Crystal; Symmetry; Case; Method; Remark; Result; lab value
Sn2GeSi; Pmm2; (001) biaxial strain, ε = +1%; DFT (PBE); -; lowest optical phonon frequency at Γ (imaginary shown as negative) 59.37 cm⁻¹; -
PtGe (platinum monogermanide); P6_3mc; -; MS2; doubtful: it includes the strain energy of another functional's geometry; ΔEf -0.08 eV/atom; PtGe (Pnma): formation enthalpy = -90.79 kJ/mol (direct synthesis calorimetry)
CaAl2Pb2; P-3m1; -; DFT (PBE); -; mean density of states in a window of roughly ±0.2 eV centred on EF 0.197 states/eV per atom; -
Si5C; I-4m2; uniaxial strain ∥ [001]: -1%; Tersoff (force field); doubtful: it relaxed to a cell whose proportions differ from the given one's by over 8%; atomic volume 16.1 A^3/atom; -
MgHg3S4; Pm; -; SevenNet-0+D3(BJ) (machine-learned potential); -; ΔEf -0.51 eV/atom; -
HfV3Si4; Pmm2; -; PET-OMAD-S (machine-learned potential); -; bulk modulus K 156 GPa; -
ZrTaSi2; Pmmm; -; PBEsol+SOC; -; "mean density of states in a window of roughly ±0.2 eV centred on EF 0.540 states/eV per atom; mean magnitude of the group velocity on the Fermi surface 5.458 10⁵ m/s"; -
PbRu2SnO6; P4/mmm; external pressure of 8 GPa; SevenNet-l3i5 (machine-learned potential); -; atomic volume 12.2 A^3/atom; -